Computed values

Experiment gives GeO2 (P42/mnm) a volume of 9.26 Å³/atom (diffraction).
Task: estimate the r2SCAN meta-GGA result for beta-quartz GeO2 in P6222.
Answer: atomic volume 16.3 Å³/atom

Task: estimate the r2SCAN+U result for orthorhombic Co2AlO4 in Imma.
Answer: conduction-band effective mass 0.97 m₀

Q: What does r2SCAN meta-GGA give for rhombohedral Ba3Rh7P2 in R-3m?
A: The minimum rhodium–phosphorus bond distance d_min is 2.28 Å, the minimum Rh–Rh interatomic distance is 2.76 Å, the minimum barium–rhodium bond distance d_min is 3.31 Å and the minimum Ba–Ba interatomic distance is 3.38 Å.

Q: What does r2SCAN meta-GGA give for cubic La12Ni6Si in Im-3?
A: The elastic stiffness C11 is 54.9 GPa, the elastic stiffness C12 is 31.5 GPa and the elastic stiffness C44 is 6.7 GPa.

Q: What does r2SCAN meta-GGA give for HfRhIrAl in I-4m2?
A: The number of electrons in occupied 5d states per Hf atom is 2.9, the barycentre of the filled part of the Hf 5d band referenced to the Fermi energy is -3.72 eV, the number of electrons in occupied 4d states per Rh atom is 8.3, the barycentre of the filled part of the Rh 4d band referenced to the Fermi energy is -3.26 eV, the number of electrons in occupied 5d states per Ir atom is 8.0 and the barycentre of the filled part of the Ir 5d band referenced to the Fermi energy is -3.51 eV.

Task: estimate the r2SCAN meta-GGA result for hexagonal Zr6Ga2Al in P-62m.
Answer: enthalpy of formation -0.43 eV atom⁻¹

Q: What does r2SCAN meta-GGA give for tetragonal Ca3Pd12Bi in P4/mmm?
A: The (ρλ)_max (worst transport axis) is 22.1 ×10⁻¹⁶ Ω m².

Task: estimate the r2SCAN meta-GGA result for tetragonal Mo2Co in I4/mcm.
Answer: ħω_p 3.50 eV, rms Fermi velocity ⟨v_F²⟩^(1/2) 2.69 ×10⁵ m/s, ρ0λ product 11.8 ×10⁻¹⁶ Ω m², minimum plasma frequency 3.33 eV, maximum plasma frequency 3.83 eV and resistivity–mean free path product along the best axis 10.3 ×10⁻¹⁶ Ω m²

Q: What does r2SCAN meta-GGA give for Cs2RbCrH6 in Fm-3m?
A: The electric field gradient Vzz at Cs is 0.008 ×10²¹ V/m², the EFG asymmetry (Cs) is 0.00, the magnitude of the Cs quadrupole coupling constant is 0.0006 MHz, the max. NQR freq. (Cs) is 0.0001 MHz, the electric field gradient Vzz at Rb is 0.009 ×10²¹ V/m² and the EFG asymmetry (Rb) is 0.00.

Task: estimate the r2SCAN+U result for triclinic Rb7GdFe6O2(PO4)8 in P-1.
Answer: number of electrons in occupied 3d states per Fe atom 5.6, mean energy of the filled iron 3d states measured from the valence band edge -5.64 eV, number of electrons in occupied 3p states per P atom 1.0, mean energy of the filled phosphorus 3p states measured from the valence band edge -5.25 eV, number of electrons in occupied 2p states per O atom 5.1 and mean energy of the filled oxygen 2p states measured from the valence band edge -2.98 eV

Task: estimate the r2SCAN meta-GGA result for Zr3PdPt2Ga2Al in Amm2.
Answer: number of electrons in occupied 4d states per Zr atom 2.9, barycentre of the filled part of the Zr 4d band referenced to the Fermi energy -2.86 eV, number of electrons in occupied 4d states per Pd atom 9.2, barycentre of the filled part of the Pd 4d band referenced to the Fermi energy -4.31 eV, number of electrons in occupied 5d states per Pt atom 8.8 and barycentre of the filled part of the Pt 5d band referenced to the Fermi energy -4.39 eV

Q: What does r2SCAN meta-GGA give for orthorhombic WFeCo in Imma?
A: The magnitude of the Co quadrupole coupling constant is 47.9 MHz and the max. NQR freq. (Co) is 10.2 MHz.